Computed values

formula	space group	case	theory	result	observed
MgHgS2	Cm	+2% biaxial strain in the (001) plane	PET-OMat-S (machine-learned potential)	energy difference ΔE with respect to the unstrained lattice 3.871 meV atom⁻¹; average in-plane stress (tensile positive) 1.216 GPa	-
triclinic C8H6BrN3O2	#2	ε_biax = +2.4% in the (001) plane	r²SCAN+D3(BJ)	volume 11.0 A^3/atom	unstrained C8H6BrN3O2 (P-1): volume 11.27 Å³/atom (298 K, diffraction)
tetragonal CaHfN2	#141	-	PET-MAD-S 1.6 (machine-learned potential)	lowest optical-branch frequency at the BZ center (negative for an imaginary mode) -147.5 cm^-1	-
RuWMoO8	Cm	+1.5% biaxial strain in the (100) plane	LDA	DOS within ~0.4 eV of E_F 0.247 states/eV per atom	-